Simulation summary

1. tetragonal Ti$_8$Ge (I4/mmm): r²SCAN density of states within about 0.2 eV of the Fermi energy 1.126 states/eV per atom
2. monoclinic La$_4$Co$_2$ZnCd$_2$ (Pm): r²SCAN shortest Cd nearest-neighbour distance 3.001 Å, longest Cd–neighbour distance in the first coordination sphere 3.486 Å
3. rhombohedral Li$_3$SbSSe$_3$ (R3m): r²SCAN (remark: doubtful) harmonic average of the effective mass of holes over crystal directions 1.740 m₀
4. orthorhombic C$_4$H$_{16}$Cl$_6$N$_2$Pt (Immm), uniaxially strained by -2.4% along [100], zero transverse strain: r²SCAN+D3(BJ) average nearest-neighbor distance ⟨d$_{NN}$⟩ 1.374 Å, shortest Pt nearest-neighbour distance 2.331 Å, longest Pt–neighbour distance in the first coordination sphere 2.341 Å
5. trigonal ordered In$_{0.5}$Ga$_{0.5}$P (P3m1), under biaxial strain of +1.5% in the (0001) plane: GLLB-SC calculated direct band gap 1.185 eV [experiment: unstrained In0.5Ga0.5P (alloy, F-43m): band gap 1.9 eV (298 K, direct, random alloy (disordered Ga/In))]
6. cubic TaCoCu$_4$ (F$\bar{4}$3m): SCAN+rVV10 E$_f$ 0.12 eV/atom
7. tetragonal Ba$_2$Fe$_2$O$_5$ (P4/mmm), ↑↑↓↓ spin order: MS-PBEl magnetic moment per atom 0.00 Bohr magnetons per atom
8. tetragonal NpIr$_2$Si$_2$ (P4/nmm), +1.5% [001] uniaxial strain: GGA-PBEsol (remark: not the ground state) lowest optical phonon frequency at Γ (imaginary shown as negative) 58.83 cm⁻¹
9. tetragonal Pb$_4$SnS$_4$Te (I4mm), +0.5% [100] uniaxial strain: r²SCAN E(ε) − E(0) 0.122 meV per atom, uniaxial stress σ (positive in tension) 0.270 GPa
10. trigonal CoNiIr (P3m1): SevenNet-0 (machine-learned potential) lowest optical phonon frequency at Γ (imaginary shown as negative) 90.03 cm⁻¹
11. C2N4O4Te3 (C2/c), +2% uniaxial strain along [100]: HSE06+D3 average volume per atom 19.1 Å3/atom
12. orthorhombic LaPtGa$_2$ (Cmmm), under biaxial strain of -4.5% in the (010) plane: LDA (VWN) density of states within about 0.2 eV of the Fermi energy 0.581 states/eV per atom
13. orthorhombic Al$_4$CO$_4$ (Cmc2$_1$), +1.5% [001] uniaxial strain: HSE06@PBE calculated direct band gap 5.215 eV
14. tetragonal Zr$_4$CrCN$_4$ (I4mm): PBEsol+DMFT calculated band gap 0.00 eV
15. hexagonal TlCuSe (P6$_3$/mmc): LDA E$_f$ -0.19 eV/atom [experiment: TlCuSe (P4/nmm): formation enthalpy -80.5 kJ/mol (298 K, EMF)]
16. triclinic C$_{16}$H$_{22}$O$_8$ (P$\bar{1}$): PET-OMat-S+D3(BJ) (machine-learned potential) average volume per atom 9.2 Å3/atom [experiment: volume 9.77 Å³/atom (293 K, diffraction)]
17. trigonal InSnCrF$_6$ (P3): rVV10 (remark: without LO-TO splitting) highest-frequency Γ mode without LO–TO splitting 504 cm⁻¹
18. cubic MgY (Pm$\bar{3}$m), constrained to the MgLa lattice: r²SCAN second-order elastic constant C$_{44}$ 35.82 GPa, aggregate compressional wave velocity V$_P$ 4.389 km/s, speed of sound (shear waves, polycrystal) 2.749 km/s, Debye temperature from elastic constants 285.2 K [experiment: unstrained MgY (Pm-3m): C44 39 GPa]
19. tetragonal KLaZrSnO$_6$ (P$\bar{4}$2c): r²SCAN theoretical density 5.912 g cm⁻³, average nearest-neighbor distance ⟨d$_{NN}$⟩ 2.178 Å, lattice constant a 5.708 Å, c-axis lattice parameter 8.344 Å
20. orthorhombic Sc$_4$AsSe$_3$ (Cmmm), +1.5% [010] uniaxial strain: r²SCAN density of states within about 0.2 eV of the Fermi energy 0.489 states/eV per atom, E(ε) − E(0) 2.394 meV per atom, uniaxial stress σ (positive in tension) 2.544 GPa
21. monoclinic HfTi$_2$S$_6$ (C2/m): mBEEF (remark: doubtful: it includes the strain energy of another functional's geometry) E$_f$ -1.24 eV/atom
22. tetragonal Pb$_4$CdSeTe$_4$ (I4/mmm): GGA-PBEsol average volume per atom 31.6 Å3/atom
23. monoclinic CdSnSi$_2$O$_7$ (C2): QSGW calculated band gap 6.49 eV
24. alpha-tetrathiafulvalene (C$_6$H$_4$S$_4$), under biaxial strain of +1.5% in the (001) plane: r²SCAN+D4 average volume per atom 14.0 Å3/atom [experiment: unstrained C6H4S4 (P21/c): volume 14.38 Å³/atom (290 K, diffraction)]